Computed values

Ta2NbN3 in Pmc21, neutral B interstitial, 24-atom cell by BLYP → density of states within about 0.4 eV of the Fermi level 0.244 states/eV per atom
Al1 Au1 Ni2 Sb2 in R3m, Sn atom occupying a Sb lattice site (SnSb) (4-fold site), 1 of 8 replaced by r2SCAN meta-GGA (remark: doubtful: it includes the strain energy of another functional's geometry) → substitution energy 0.00 eV
Bi1 O6 Sb1 Sr1 in P312 by BLYP+D4 → longitudinal speed of sound in a polycrystal 4.780 km/s, transverse speed of sound in a polycrystal 2.615 km/s, elastic Debye temperature 348.7 K
bcc Mo, (110) surface plane, 4.5 Å thick film by r2SCAN+rVV10 → density of states within about 0.2 eV of the Fermi level 0.975 states/eV per atom
In2 N5 Sc3 in R-3m by PET-MAD-S 1.6+D3(BJ) (machine-learned potential) → bulk modulus 204 GPa
S5 Te3 W4, two-dimensional (2D) nanosheet by PET-OMat-S (machine-learned potential) → energy of mixing from WTe2 and WS2 as such sheets -23.98 meV/atom
O4 Ti1 Zr1 in Pnc2 by PBEsol0 → theoretical widest gap near the Fermi level 5.492 eV, theoretical gap between filled and empty levels 5.492 eV [measured: O4 Ti1 Zr1 (alloy, Pbcn): band gap = 3.65 eV (diffuse reflectance at room temperature)]
Ni1 Pt1 Te2 in R3m, (11-20) surface plane, 3.9 Å thick film by DFT (PBEsol) → surface energy 0.70 J/m²
Al1 Ga1 P2 in R3m, neutral Al vacancy defect (VAl), 28-atom cell, μ<sub>i</sub> = μ<sub>i</sub>(pure element) by r2SCAN meta-GGA (remark: doubtful: it includes the strain energy of another functional's geometry) → defect formation energy 3.35 eV
In2Ga2AlAs5 in R3m, (11-20) surface, 4.2 Å film by DFT (PBE) → mean distance to the nearest neighbour 2.489 Å, distance between the film's outermost nuclei 2.922 Å, shortest distance between two atoms 2.418 Å
Cd4 S3 Se1 in P3m1, (11-20) surface plane, 10.6 Å thick film by DFT (PBE) → ionization potential 5.92 eV
CoNi6 in C2/m, (100) surface, 14.9 Å film by vdW-DF → density of states within about 0.2 eV of the Fermi level 1.372 states/eV per atom, spin polarisation near the Fermi level -76.64 %, largest spin moment on one atom 1.662 μB
Al1 As2 Ga2 P1 in P3m1, (11-20) surface plane, 5.9 Å thick film by PBEsol+D3 (remark: doubtful: it includes the strain energy of another functional's geometry) → surface energy 1.01 J/m²
La4 O9 Y2 in C2/m, (001) surface plane, 8.8 Å thick film by WC → electron affinity 0.78 eV
Mg1 O6 Zn5 in R3, neutral O vacancy defect (VO) (site 3 of 4), 24 atoms per supercell by PBEsol+D3 → theoretical widest gap near the Fermi level 1.427 eV, theoretical gap between filled and empty levels 1.427 eV
FeCoAs2 in Pmn21, (100) surface, 5.1 Å film by DFT (PBEsol) (remark: doubtful) → surface energy 1.92 J/m²